First-principles data

Q: What does r²SCAN give for trigonal Te [P3121]?
A: The hole effective mass (harmonic mean over directions) is 0.273 m_0.
Experimentally, Te (P3121) has a hole mass of 0.19 m_e.

Q: What does GGA-PBEsol give for PtRuGeSi [Pmc2<sub>1</sub>, orthorhombic] (remark: doubtful: it includes the strain energy of another functional's geometry)?
A: The enthalpy of formation is -0.55 eV per atom.

Task: estimate the CHGNet 0.3.0 (machine-learned potential) result for body-centered cubic Ti.
Answer: volume per atom 17.5 Å3/atom
In the lab, Ti (Im-3m) shows a volume of 17.68 Å³/atom (298 K, diffraction).

Task: estimate the bond-order (force field) result for Cd2SeTe [P3m1] (+3% biaxial strain in the (0001) plane).
Answer: elastic strain energy 14.08 meV per atom and mean in-plane stress (negative in compression) 2.349 GPa

Task: estimate the GGA-PBEsol result for ordered Na<sub>0.5</sub>Li<sub>0.5</sub>S [P3m1, trigonal] ((0001) biaxial strain, ε = +0.5%).
Answer: volume per atom 19.1 Å3/atom

Q: What does mBJ give for AlSbO<sub>4</sub> [P3<sub>2</sub>21, trigonal]?
A: The electron band mass is 0.69 m_0.

Task: estimate the PBE+D3(BJ) result for NbSn<sub>3</sub>Se<sub>8</sub> [P-6m2, hexagonal] (under uniaxial strain of -2.4% in the [11-20] direction).
Answer: DOS near E<sub>F</sub> (about ±0.4 eV) 0.507 states/eV per atom, elastic strain energy 3.976 meV per atom and uniaxial stress (+ tensile, − compressive) -2.278 GPa

Q: What does PET-OMat-S (machine-learned potential) give for a nanosheet of SnSb<sub>2</sub>Te<sub>4</sub>?
A: The average in-plane Young's modulus of the sheet is 56.27 N/m.